Simulation summary

LAK run on ordered PdGe0.25Si0.75 in #6, +1.2% equibiaxial strain in (001) finished: density of electronic states g(E) within roughly 0.2 eV on either side of the Fermi level = 0.220 states/eV per atom
Tersoff (force field) run on ordered Si0.5Ge0.5 in #166 finished: cell volume per atom = 21.3 A^3/atom
PBE run on As4CHf5 in #166 finished: cell volume per atom = 18.3 A^3/atom
r2SCAN run on CdCs2F6Mo in #225 finished: maximum spin magnetic moment on a single atom = 1.766 μ_B
PBE run on cubic perovskite AlO3Y in #221 finished: cell volume per atom = 10.3 A^3/atom; vs observed: AlO3Y (P63/mmc): volume 12.34 Å³/atom (diffraction)
PW91 run on O6SnSrTi2 in #99 (remark: doubtful) finished: effective mass of electrons = 0.73 m_e
GLLB-SC run on O4ScTa in #115, at p = 7.5 GPa finished: computed smallest valence-to-conduction band gap at the same k-point = 5.233 eV
SevenNet-0 (machine-learned potential) run on CdHg3S2Te2 in #35 (remark: without LO-TO splitting) finished: highest phonon wavenumber at q = 0 (without LO–TO splitting) = 222 1/cm
PBE run on Li2O6SbTa in #146 finished: cell volume per atom = 11.7 A^3/atom
PBE run on AlCl4Li, atomically thin sheet finished: unit cell dimension a = 3.522 Å, unit-cell parameter b = 6.270 Å, ⟨d_NN⟩ = 2.356 Å, distance between the outermost atomic planes = 2.740 Å
PET-OMAD-S+D3(BJ) (machine-learned potential) run on S4Se2Zr3 in #2 finished: cell volume per atom = 21.2 A^3/atom
BLYP run on Mo7CrN8 in P3m1, +1.2% biaxial strain in the (0001) plane finished: cell volume per atom = 10.6 A^3/atom
PBEsol run on Hf2WVO8 in Cmmm, +2% biaxial strain in the (100) plane finished: density of electronic states g(E) within roughly 0.4 eV on either side of the Fermi level = 0.498 states/eV per atom, spin polarization near the Fermi level = 59.58 %, maximum spin magnetic moment on a single atom = 1.738 μ_B, E_strained − E_unstrained = 14.22 meV/atom, mean in-plane normal stress in the tension-positive convention = 9.276 GPa
r2SCAN+D3(BJ) run on S3SeTiZr in #156, uniaxial [11-20] strain of +1% finished: unit cell dimension a = 3.580 Å, c = 11.64 Å, ρ_calc = 4.016 g/cm^3, ⟨d_NN⟩ = 2.513 Å, minimum first-shell coordination distance d_min of S = 2.454 Å, longest center-to-vertex distance in the S coordination polyhedron = 2.533 Å
SevenNet-l3i5 (machine-learned potential) run on GePd2Pt2Si in #47 finished: E_form = -0.59 eV/atom
PBE run on Li3Pb in #225, lattice fixed to that of Li3Au finished: density of electronic states g(E) within roughly 0.2 eV on either side of the Fermi level = 0.278 states/eV per atom, average v_F = 9.167 10⁵ m/s
vdW-DF-cx run on 2H-SnS2 in P-3m1, +5.4% shear strain between [1-100] and [0001] finished: computed smallest valence-to-conduction band gap at the same k-point = 1.269 eV; vs observed: unstrained SnS2 (CdI2 type (C6), P-3m1): smallest direct gap 2.88 eV (direct transition, optical absorption)
PBEsol run on 2H-CuO2Sc finished: static dielectric constant κ = 13.5
PBE run on CoGa8Y2 in #123 finished: unit cell dimension a = 4.246 Å, c = 11.15 Å; vs observed: a = 4.226, c = 11.04 Å (Ho2CoGa8 type)
PBEsol run on Cu6SeS5 in Cm finished: cell volume per atom = 16.6 A^3/atom
PBEsol run on SnSi2 in Fm-3m finished: E_form = 0.68 eV/atom
GFN1-xTB (tight binding) run on wurtzite InN, -0.5% equibiaxial strain in (11-20) finished: E_strained − E_unstrained = 0.348 meV/atom, mean in-plane normal stress in the tension-positive convention = -0.649 GPa
PET-OMat-S (machine-learned potential) run on Al6IrPt3 in #156 finished: cell volume per atom = 16.2 A^3/atom
PBE run on HfO6PbSnSr in #47, at p = 12 GPa finished: cell volume per atom = 13.2 A^3/atom